alacranite (As8S9) (P2/c), P on S's site by r2SCAN+rVV10, against HSE06's band edges => defect's donor level, below the conduction-band bottom 1.48 eV, defect's acceptor level, above the valence-band top 1.40 eV, defect's deepest level, from the nearer band edge 0.99 eV
Y17FeZr6O36 (No. 1) by DFT (r2SCAN) => formation energy -3.62 eV/atom
tetragonal Zn2TiO4 by an optimally tuned hybrid (PBE-based, with a spin-orbit correction) => theoretical excess of the least direct gap over the band gap, by the optimally tuned hybrid 0.00 eV
In36TcTe17Se18 (No. 156) by r2SCAN+rVV10 => density 5.69 g/cm³, energy above competing phases 66 meV/atom, cohesive energy 3.15 eV/atom
Bi2OSe2 (P4/nmm) by r2SCAN+rVV10 => step in the vacuum level across a free layer 0.00 eV
Y7ScCr8Te8O48 (No. 2) by r2SCAN+U => formation energy -2.40 eV/atom
Zn4OF6 (No. 137) by TASK => theoretical excess of the least direct gap over the band gap in TASK 0.10 eV
Ag2CrO4 (Pnma) by hybrid DFT (HSE06) => theoretical band gap 2.48 eV; vs expt.: band gap 1.75 eV
Nb4Ru (No. 166), (10-10) facet by DFT (r2SCAN) => work function 3.80 eV
ScAsTe (No. 62), temperature: 300, doping: 20 by a constant relaxation time in r2SCAN with spin-orbit coupling => Seebeck coefficient with 10²⁰ electrons per cm³ at 300 K from the bands alone -121 μV/K, Seebeck coefficient with 10²⁰ holes per cm³ at 300 K from the bands alone 123 μV/K
Hg2CdSe3 (No. 9), Na interstitial by r2SCAN+rVV10 => binding energy of one added Na atom 1.04 eV, voltage for one added Na atom 1.04 V, volume that one added Na atom takes up 14.9 Å³, change of the cell's net moment with one Na atom added 0.00 μB
Ca2V2O7 (No. 2) by hybrid DFT (HSE06) => theoretical least direct gap 4.71 eV, density 3.34 g/cm³, energy above competing phases -38 meV/atom; vs expt.: band gap 2.67 eV (powder, UV-visible absorption edge)